Simulation summary

## Cs2Al2P2O9 (space group #2), neutral P vacancy, supercell size: 45 atoms
MS0 results
total spin moment ms of the cell: 1 Bohr magnetons
largest local spin magnetic moment μ_spin: 0.598 Bohr magnetons

## MgCu2In, (110) film, about 11 Å thick, with Ag for the outermost Cu
HSE06 results
calculated electronic band gap: 0.00 eV

## BaNi2Si (space group #166)
r2SCAN+rVV10 results
atomic volume: 19.4 Å3/atom

## ordered W0.4Mo0.6, thin film exposing the (110) face, t ≈ 9 Å, outermost Mo atoms replaced with Nb
HSE06 results
work function Φ: 4.73 eV

## ZrSe2 (space group #186), freestanding sheet, thickness 1 layer
TASK results
calculated smallest direct gap: 1.867 eV
experiment: bulk ZrSe2 (P-3m1): smallest direct gap 1.61 eV

## BaZn2Si2 (space group #139), (1 0 0)-oriented surface, film 4.4 angstroms in thickness
HSE06 results
calculated electronic band gap: 0.00 eV

## MgHf2O5 (space group #63), (0 1 0)-oriented surface, film 10.3 angstroms in thickness
LDA results
remark: doubtful: it includes the strain energy of another functional's geometry
γ_surf: 1.98 J m⁻²

## ordered PbSe0.5Te0.5 (space group #31), As-on-Te substitution, substituted fraction x = 1/8
PBEsol results
calculated HOMO-LUMO energy gap ΔEHL: 0.000 eV